rMS-RPBEl predicts that Zn2Al3 (P-3m1) (remark: doubtful: it includes the strain energy of another functional's geometry) has a ΔE_f of 0.0 eV/atom.
HISS gives the (110) surface of Ba2CaRuO6 (Fm-3m) (5.9 Å film) (remark: not the ground state) a theoretical bandgap energy of 2.6 eV.
r2SCAN meta-GGA gives the neutral point defect V_C (next to 6 Ti) in Ti3TaC4 (Pm-3m) (32 atoms/cell) an electronic density of states near the Fermi level (within about 0.4 eV) of 0.261 states/eV per atom.
HSE06+SOC predicts that the point defect Br_I (site 3 of 3) in LuSbI6 (C2) (on 1 of 24 sublattice sites) has a theoretical width of the largest electronic gap close to E_F of 2.684 eV and a theoretical ε(lowest unoccupied) − ε(highest occupied) of 2.684 eV.
SevenNet-l3i5 (machine-learned potential) gives Mn2IrSi (F-43m) a G_Hill of 15.11 GPa, a polycrystalline Young's modulus (Hill) of 44.35 GPa, an elastic stiffness constant C11 of 241.8 GPa, an elastic stiffness constant C12 of 225.3 GPa, an elastic stiffness constant C44 of 22.60 GPa and a Poisson's ratio (Hill) of 0.468.
HSE06 hybrid DFT predicts that Ga substituting for Si (next to 2 Ge and 8 W) in W10GeSi5 (C2) (1 in 10) has an energy of substitution of 0.4 eV.
rVV10 predicts that the neutral point defect V_Ni in Al4CuNi (P-3m1) (vs. pure elements, 24 atoms/cell) (remark: doubtful: it includes the strain energy of another functional's geometry) has an energy of formation of 1.4 eV.
DFT-LDA gives the neutral point defect O_i in PdV4S8 (I-4m2) (26 atoms/cell) an electronic density of states near the Fermi level (within about 0.4 eV) of 0.795 states/eV per atom, a spin polarization around the Fermi energy of 2.99 %, a M_tot per cell of 1.583 μ_B and a largest on-site spin moment of 0.544 μ_B.
r2SCAN meta-GGA gives the point defect Zn_Al in ordered Ga0.75Al0.25P0.25As0.75 (Pmm2) (on 1 of 4 sublattice sites) a lattice constant a of 3.967 Å, a unit cell dimension b of 7.930 Å, a c of 5.615 Å, an average distance from the dopant site to its 4 nearest neighbors of 2.406 Å and a relative variation of the volume per atom of -0.292 %.
DFT (PBEsol) gives the neutral point defect Li_i in Zn4Cd2S5Se (Cm) (36 atoms/cell) a theoretical width of the largest electronic gap close to E_F of 1.069 eV and a theoretical ε(lowest unoccupied) − ε(highest occupied) of 0.000 eV.
rev-vdW-DF2 gives a 2D sheet of copper(II) bromide (C2/m) (1L) a cleavage energy of 0.3 J/m².
DD-RSH-CAM predicts that the point defect Si_Sn in ilmenite cadmium metastannate (on 1 of 8 sublattice sites) has a theoretical width of the largest electronic gap close to E_F of 3.966 eV and a theoretical ε(lowest unoccupied) − ε(highest occupied) of 3.966 eV. In the lab, undoped CdSnO3 (ilmenite, R-3) shows a band gap of 3.07 eV.
rVV10 predicts that a 2D sheet of Mn2SSe2 (R-3m) (1L) has a cleavage energy of 0.5 J/m².
r2SCAN meta-GGA gives the point defect I_Se (site 2 of 3) in a sheet of ordered MoSe1.5Te0.5 (on 1 of 18 sublattice sites) a lattice constant a of 3.402 Å, a unit cell dimension b of 5.888 Å, a thickness d from the bottommost to the topmost atom of 3.582 Å, an average distance from the dopant site to its 3 nearest neighbors of 2.765 Å and an areal strain based on area per atom of 1.528 %.
DFT (PBEsol) gives HgYb (Pm-3m) an average volume per atom of 25 A^3/atom. Experiment gives it a volume of 25.97 Å³/atom (diffraction).
r2SCAN meta-GGA gives the point defect Mg_Al (site 1 of 2) in ordered Ga0.4Al0.6N (I4/mmm) (on 1 of 15 sublattice sites) a lattice constant a of 2.918 Å, a c of 20.63 Å, an average distance from the dopant site to its 6 nearest neighbors of 2.139 Å and a relative variation of the volume per atom of 0.752 %.
DFT (PBEsol) gives the point defect N_H in perovskite NiLiH3 (on 1 of 24 sublattice sites) (remark: doubtful) an energy of substitution of 2.0 eV.
DFT (PBEsol) predicts that the point defect Pb_Ga in sodium hexafluorogallate (R-3) (on 1 of 4 sublattice sites) has an energy of substitution of 3.8 eV.
r2SCAN meta-GGA gives a 2D sheet of ordered MoTe0.25Se0.5S1.25 (remark: doubtful) an ionization potential of 5.6 eV.
r2SCAN meta-GGA predicts that the point defect Li_Ag (next to 4 Ag and 12 Au) in Ag3Au8Sr (Cm) (Li doping level: 16.7%) has a lattice constant a of 9.538 Å, a unit cell dimension b of 5.504 Å, a c of 9.618 Å, an average distance from the dopant site to its 16 nearest neighbors of 3.218 Å and a relative variation of the volume per atom of -0.079 %.
r2SCAN meta-GGA gives the (100) surface of SrIn2Bi (Pmmn) (9.7 Å film) an electronic density of states near the Fermi level (within about 0.2 eV) of 0.314 states/eV per atom.
r2SCAN meta-GGA gives the point defect Bi_Ti in PtTi3 (Pm-3n) (on 1 of 24 sublattice sites) an energy of substitution of 1.1 eV.
MVS predicts that a 2D sheet of cadmium bromide (R-3m) (4-layer) has an ionization potential of 8.0 eV.
DFT (PBEsol) predicts that Ag2GeS3 (Cmc21) has a ΔE_f of -0.2 eV/atom. Experiment gives it a formation enthalpy of -198 kJ/mol (298 K, EMF).